First-principles data

Heusler MnRu$_{2}$Ge
functional: r²SCAN0
atomic volume: 13.3 Å^3/atom

Cu$_{12}$Sb$_{4}$S$_{13}$ [I-43m, No. 217]
functional: BEEF-vdW
atomic volume: 20.0 Å^3/atom
measured: volume 19.00 Å³/atom (295 K, diffraction)

GaPd$_{2}$ [Pnma, No. 62]
functional: PBE0
formation enthalpy: -0.81 eV atom⁻¹
measured: formation enthalpy -193 kJ/mol (give or take 0.021, by high-temperature direct synthesis calorimetry)

Ga$_{4}$Mn [Im-3m, No. 229]
functional: r²SCAN+rVV10
Mn spin moment: 1.85 Bohr magnetons
measured: ordered moment 0.8 μB (cubic PtHg4 type, for Mn, 1.5 K, neutron powder diffraction)

MnNa$_{2}$Ge$_{2}$Se$_{6}$ [I4/mcm, No. 140]
functional: vdW-DF2
a-axis lattice constant: 8.080 Å
lattice parameter c: 19.764 Å
measured: a = 7.772, c = 19.077 Å (153 K, diffraction)

beta-iron selenide [P4/nmm, No. 129]
functional: DFT (r2SCAN)
atomic volume: 22.3 Å^3/atom
measured: volume 19.68 Å³/atom (293 K, diffraction)

orthorhombic tin selenide [Pnma, No. 62]
functional: HSE06+D3, Reuss's bound, as under hydrostatic pressure
bulk modulus: 40 GPa
measured: bulk modulus 31 GPa (isothermal)

chalcopyrite copper indium diselenide
functional: r²SCAN+D3
stiffness matrix element C33: 83.1 GPa
stiffness matrix element C44: 33.5 GPa
stiffness matrix element C66: 33.0 GPa

Magnéli phase violet tungsten oxide
functional: RPBE
formation enthalpy: -1.99 eV atom⁻¹
measured: formation enthalpy -2.13 eV/atom (monoclinic)

Rb$_{4}$GeP$_{4}$S$_{12}$ [C2/c, No. 15], structure relaxed with r2SCAN+rVV10
functional: G₀W₀@PBE
calculated smallest direct band-gap energy E$_{g}$,dir: 3.82 eV

Al$_{2}$Mn$_{3}$Si$_{3}$O$_{12}$ garnet
functional: MS2
bulk modulus: 177 GPa
measured: bulk modulus 174.2 GPa (spessartine)

Li3Al2 [R-3m]
functional: vdW-DF2
formation enthalpy: -0.26 eV atom⁻¹

β-magnesium silicide
functional: vdW-DF3-opt2
a-axis lattice constant: 6.334 Å
measured: a = 6.39 Å (fluorite, X-ray powder diffraction)

PtCe [Cmcm, No. 63]
functional: MACE-MPA-0 (a learned potential that was trained on PBE), at its own relaxed structure and not DFT's
atomic volume: 23.6 Å^3/atom
measured: volume 23.78 Å³/atom (diffraction)

KBiSe2 [R-3m], on the r2SCAN+rVV10 structure
functional: PBEsol-1/2
calculated VBM–CBM gap: 2.31 eV
measured: band gap 1.09 eV (powder, diffuse reflectance)

Ca4LaO(BO3)3 [Cm]
functional: BLYP
atomic volume: 13.6 Å^3/atom
measured: volume 13.01 Å³/atom (diffraction)